First-principles data

- ScLaCuGa (F-43m): MS2 ΔEf -0.33 eV per atom
- CSi5 (I-4m2): PET-OMAD-S (machine-learned potential) atomic volume 16.3 A^3/atom
- oxygen difluoride (I41/amd), at 2 gigapascals: r²SCAN+D3(BJ) lowest ω_opt(Γ) (< 0 if imaginary) 17.63 1/cm
- IrPSe (P213): OFR2 theoretical E_gap 1.52 eV
- GeTi3C3Sn (Amm2): HSE06 lowest ω_opt(Γ) (< 0 if imaginary) 53.47 1/cm
- KHgBiF6 (P-6): PBEsol (remark: doubtful) CBM effective mass 2.34 m0
- GaAl2BN4 (I-42m), -3% equibiaxial strain in (001), other strain components zero: HSE06 theoretical E_gap 4.52 eV
- PdAu2In (F-43m): PBEsol+DMFT max. long-lived d moment (PM state) 0.018 Bohr magnetons, maximum short-time (τ = 0) d-shell moment 0.634 Bohr magnetons, quasiparticle mass renormalisation 1.008
- B4PAsSb2 (Amm2): r2SCAN ΔEf 0.12 eV per atom
- MgS (F-43m): PET-OMAD-S (machine-learned potential) (remark: without LO-TO splitting) maximum zone-center phonon frequency (no LO-TO splitting) 330 1/cm; vs lab value: MgS (Fm-3m): highest zone-centre phonon = 240 cm⁻¹ (infrared spectroscopy)
- Al4NP2Sb (P-4m2), +1.6% equibiaxial strain in (110), other strain components zero: r2SCAN strain energy per atom 6.157 meV atom⁻¹, half-trace of the in-plane stress tensor (compression negative) 3.128 GPa
- gallium antimonate (P2/c): AK13 theoretical E_gap 2.28 eV
- IrRuPt2O8 (Immm): r2SCAN average distance from Ir to its 6 nearest neighbors 1.979 Å
- VMo (P4/nmm): MACE-MPA-0 (machine-learned potential) VRH shear modulus G 70.31 GPa, isotropic Young's modulus in the Voigt–Reuss–Hill (VRH) scheme 193.3 GPa, C11 436.2 GPa, C12 161.7 GPa, C13 170.7 GPa, C33 438.3 GPa
- lanthanum dicarbide (I4/mmm), in the EuC2 lattice: SevenNet-0 (machine-learned potential) (remark: without LO-TO splitting) maximum zone-center phonon frequency (no LO-TO splitting) 1677 1/cm
- MgAg2GeSe4 (I-42m): PBEsol lowest ω_opt(Γ) (< 0 if imaginary) 31.38 1/cm
- Nb3Ti2Mo4 (P-3m1), in the Nb3W2Mo4 lattice: MS-PBEl theoretical E_gap 0.00 eV
- CaY4Se7 (Cm): LDA atomic volume 24.6 A^3/atom
- CuCo5 (P-62m): PBEsol net magnetic moment μ 1.33 μ_B/atom
- copper(I) tetracyanoborate (P-43m), uniaxial [001] strain of -4.5%: r²SCAN+D4 (remark: without LO-TO splitting) maximum zone-center phonon frequency (no LO-TO splitting) 2330 1/cm
- MgCu4P2 (P42/mnm), biaxial ε∥ = -0.8%, (001) plane: PBEsol (remark: without LO-TO splitting) maximum zone-center phonon frequency (no LO-TO splitting) 375 1/cm
- Zr3Hf2AlC2 (P3m1): PBEsol theoretical E_gap 0.00 eV
- LiTlC (F-43m): WC polycrystalline longitudinal sound velocity 4.258 km/s, aggregate shear-wave velocity VS 2.566 km/s, elastic Debye temperature θD 349.9 K
- Ga3BP4 (P-4m2), biaxial ε∥ = +2.25%, (001) plane: MACE-MPA-0+D3(BJ) (machine-learned potential) (remark: without LO-TO splitting) maximum zone-center phonon frequency (no LO-TO splitting) 504 1/cm